Simulation summary

[DFT-LDA] P2S2Se (R-3m) (remark: doubtful: the gap is so narrow that the bands may be inverted): mean electron mass = 0.12 electron masses
[DFT (r2SCAN)] MnPd4Cu3Ni (Fmm2): net moment = 0.60 μB per atom
[PBEsol+DMFT] MnIrFe4Si2 (#115): calculated band gap = 0.00 eV
[r2SCAN+D3(BJ)] molybdenum(IV) selenide (#11), (001) biaxial strain, ε = -3.6%: volume = 20.5 Å³ per atom
[DFT-LDA] Li2BrI (#123): lowest optical phonon at the zone centre (negative if imaginary) = -32.91 cm⁻¹, mean electronic relative permittivity = 4.079, long-wavelength refractive index (mean over directions) = 2.020, birefringence (extraordinary less ordinary index) = -0.017
[BLYP] CuAu2AgIn2 (R3m): density of states within about 0.2 eV of the Fermi level = 0.395 states/eV per atom
[DFT (PBEsol)] Al5PtPd2 (I4/mmm): calculated band gap = 0.00 eV
[r2SCAN+D3(BJ)] C6H6IP (#11), uniaxial [010] strain of -1.6% (remark: doubtful): hole mass (harmonic mean over directions) = 3.004 m_e
[DFT (PBEsol)] BiTaNa2Se6 (#148): volume = 25.8 Å³ per atom
[LDA+U] Ti2LaKO6 (#225): shear modulus (Hill average) = 119.3 GPa, Young's modulus (Hill average) = 299.7 GPa, energy relative to the Amm2 structure = 54.87 meV/atom, Poisson's ratio (Hill average) = 0.256, longitudinal speed of sound in a polycrystal = 8.261 km/s
[DFT (r2SCAN)] orthorhombic lanthanum copper oxide, uniaxial [010] strain of +1.5%: lattice constant a = 5.293 Å, lattice constant b = 13.32 Å, lattice constant c = 5.438 Å, density = 7.023 g/cm³, mean distance to the nearest neighbour = 2.159 Å, shortest distance from O to its first shell of neighbours = 1.902 Å [measured: La2CuO4 (Cmce): a = 5.351 Å (295 K, powder XRD, on the paper's own axes); unstrained La2CuO4 (Cmce): density = 7.03 g/cm³ (single crystal, annealed in N2)]
[non-SCC DFTB (tight binding)] silicon(IV) oxide (#14), (001) biaxial strain, ε = -1%: volume = 15.0 Å³ per atom [measured: unstrained SiO2 (P3121): volume = 12.56 Å³/atom (diffraction)]
[DFT (r2SCAN)] Sn2AuSb3 (#9): density of states within about 0.4 eV of the Fermi level = 0.161 states/eV per atom
[rev-vdW-DF2] PtNO2F6 (#65), uniaxial [010] strain of +0.8%: volume = 12.9 Å³ per atom
[hybrid DFT (HSE06)] La2Hg6SiGe (Amm2): volume = 24.0 Å³ per atom
[DFT (r2SCAN)] Ba3La3LuO9 (R3): mean electron mass = 0.55 electron masses